Calculated properties

Q: What does DFT (PBEsol) give for cubic TiRu7 in Fm-3m, cubic?
A: The average volume per atom is 13.6 Å³/atom.

Task: estimate the DFT-LDA result for cubic HfFeIrZn in F-43m, cubic.
Answer: incompressibility 217 GPa

Measurements on Bi2Se3 (R-3m) find a volume of 28.38 Å³/atom (diffraction).
Task: estimate the DFT (PBEsol) result for rhombohedral Bi2Se3 in R-3c, rhombohedral.
Answer: average volume per atom 30.8 Å³/atom

Task: estimate the WC result for monoclinic KRbLi2ZrTe4 in P2, monoclinic.
Answer: average volume per atom 34.1 Å³/atom

Task: estimate the r²SCAN+D3(BJ) result for hexagonal LaPt2Zn3 in P6/mmm, hexagonal.
Answer: enthalpy of formation -0.76 eV atom⁻¹

Task: estimate the PET-OMat-S (machine-learned potential) result for cubic LiLaScCd in F-43m, cubic (remark: without LO-TO splitting).
Answer: top zone-centre optical mode 265 cm-1

Task: estimate the HISS result for Rb2GaH5 in I4mm.
Answer: calculated minimum direct band gap 2.823 eV and hole effective mass (harmonic mean over directions) 1.042 m_0

Q: What does DFT (PBEsol) give for AgCuMgSnTe4 in I-4 (-2% uniaxial strain along [001])?
A: The E_strained − E_unstrained is 0.993 meV atom⁻¹ and the stress along the uniaxial loading direction (positive for tension) is -0.505 GPa.

Q: What does r2SCAN meta-GGA give for tetragonal TiNiIrSn in I-4m2, tetragonal (at the lattice parameters of TiIrRhSn)?
A: The average distance from each atom to its closest neighbor is 2.764 angstrom and the average Ni-site bond length (12 nearest neighbors) is 2.812 angstrom.

Task: estimate the DFT (PBEsol) result for VGe in P213.
Answer: mean density of states in a window of roughly ±0.2 eV centred on E_F 0.530 states/eV per atom

Q: What does HSE12 give for trigonal LaPtSbO6 in P312, trigonal (under biaxial strain of -0.8% in the (0001) plane)?
A: The calculated minimum direct band gap is 4.871 eV.

Q: What does DFT (PBEsol) give for trigonal Al3AsSb2 in P3m1, trigonal (pressure: 1 GPa)?
A: The average volume per atom is 26.6 Å³/atom.

Q: What does r2SCAN meta-GGA give for rhombohedral Zn4HgTe5 in R3m, rhombohedral?
A: The ρ is 6.113 g cm⁻³, the average distance from each atom to its closest neighbor is 2.662 angstrom, the length of lattice vector a is 4.383 angstrom, the c lattice constant is 53.89 angstrom and the average Zn-site bond length (4 nearest neighbors) is 2.664 angstrom.

Q: What does PET-OMat-S (machine-learned potential) give for HfTaNb2N4 in P4mm?
A: The incompressibility is 288 GPa.

Task: estimate the rVV10 result for monoclinic SbSeCl in C2/m, monoclinic (under biaxial strain of +1% in the (100) plane).
Answer: E_strained − E_unstrained 0.750 meV atom⁻¹ and average in-plane stress (σ_xx + σ_yy)/2 (tensile > 0) 0.423 GPa

Task: estimate the r2SCAN meta-GGA result for cubic Mg6Ga2N in Fm-3m, cubic.
Answer: enthalpy of formation -0.30 eV atom⁻¹

In the lab, InGaP2 (alloy, F-43m) at ambient pressure shows a highest zone-centre phonon of 372 cm⁻¹ (infrared transmission).
Task: estimate the DFT (PBEsol) result for orthorhombic InGaP2 in Cmmm, orthorhombic (pressure: 1.5 GPa) (remark: without LO-TO splitting).
Answer: top zone-centre optical mode 385 cm-1

Task: estimate the r2SCAN meta-GGA result for monoclinic BiVO4 in C2/m, monoclinic.
Answer: electron band mass 1.43 m_0

Task: estimate the HSEsol result for tetragonal Sr4Bi2O in I4/mmm, tetragonal (at the lattice parameters of Ca4Bi2O).
Answer: calculated minimum direct band gap 1.179 eV

Task: estimate the GLLB-SC result for monoclinic H2CdO2 in Cm, monoclinic (under biaxial strain of +3% in the (001) plane).
Answer: calculated minimum direct band gap 3.984 eV

Task: estimate the r²SCAN+rVV10 result for monoclinic Sn4GeSi3 in Cm, monoclinic (remark: doubtful).
Answer: electron band mass 0.13 m_0

Task: estimate the DFT (PBEsol) result for orthorhombic Ba2Mg2SeS3 in Pmm2, orthorhombic (uniaxial [001] strain of -1%).
Answer: average volume per atom 25.3 Å³/atom

Q: What does vdW-DF-cx give for cubic TiNi2 in Fd-3m, cubic?
A: The mean density of states in a window of roughly ±0.4 eV centred on E_F is 1.386 states/eV per atom.

Experiment gives TaCr2 (Fd-3m) a = 6.961 Å (C15 Cu2Mg type, low-temperature phase). Experiment gives TaCr2 (C14, P63/mmc) a density of 11.2 g/cm³.
Task: estimate the r2SCAN meta-GGA result for cubic TaCr2 in Fd-3m, cubic.
Answer: length of lattice vector a 6.894 angstrom, ρ 11.55 g cm⁻³ and average distance from each atom to its closest neighbor 2.578 angstrom